DFT results

GeO₈Ti₃ [Cmmm, no. 65] by r2SCANh → net spin moment 0.00 μB per atom
O₆TaTiV [P4₂nm, no. 102] by r2SCAN+U → shear elastic modulus 93 GPa, elastic modulus (E) 247 GPa
NaIO3 [R3c] by DD-RSH-CAM with spin-orbit coupling → theoretical smallest vertical gap relative to the band gap Eg, both from DD-RSH-CAM 0.00 eV
Er₃Si₅ [P6̄2m, no. 189] by r2SCAN+rVV10 → ΔHf -0.73 eV/atom
BaO₃Ti [Amm2, no. 38] by r²SCAN → volume per atom 13.0 Å^3/atom [measured: volume 12.85 Å³/atom (diffraction)]
AuBe₁₀Cu₄Ga₅S₂₀ [I4̄, no. 82] by HSE → theoretical bandgap 3.28 eV
CaAl2SiS6 [P1] by r²SCAN → ΔHf -1.29 eV/atom
GeLi₆Sn [P4/mmm, no. 123], spin-orbit: if heavy by Eliashberg theory (on r2SCAN's linear response, with PBEsol's spin-orbit correction) → Tc (iso. Eliashberg, r2SCAN, incl. any SOC correction) 0.9 K, anisotropic Eliashberg Tc (r2SCAN, with any spin-orbit correction) 0.9 K, electron-phonon mass enhancement parameter λ at the r2SCAN level, after any spin-orbit coupling correction 0.48, logarithmic average phonon frequency ω_log in r2SCAN, including any spin-orbit correction 16.3 meV, linear specific heat coefficient γel (r2SCAN, incl. any SOC correction) 8.94 mJ/(mol K²), defect-free London length λL calculated with r2SCAN, including the spin-orbit correction if any 45 nm
CrMnSiV₂ [Cm, no. 8] by r²SCAN → volumetric mass density 6.12 g/cm3, energy relative to competing phases 80 meV atom⁻¹, cohesive energy per atom 4.45 eV/atom, Fermi-level density of states 0.21 per eV per atom
BSSe₂W [P3m1, no. 156] by HSE06+D3 → net spin moment 0.00 μB per atom
GaRb₂Te₄Tl [I4̄2m, no. 121] by r²SCAN → bulk elastic modulus 18 GPa
ClCu₂S [P3̄m1, no. 164], (0001)-oriented surface by r²SCAN → vacuum work function 6.01 eV
BaTiO(TeO3)2 [Ama2] by r²SCAN → optical dielectric constant calculated with r2SCAN 4.99
AsSc [P6₃/mmc, no. 194], (101̄2)-oriented surface by r²SCAN → vacuum work function 4.04 eV
CoMnP₈ [P1̄, no. 2] by r²SCAN → ΔHf -0.29 eV/atom
PtS₈W₂Zn [P4₂/mcm, no. 132] by HSE06+D3 → net spin moment 0.00 μB per atom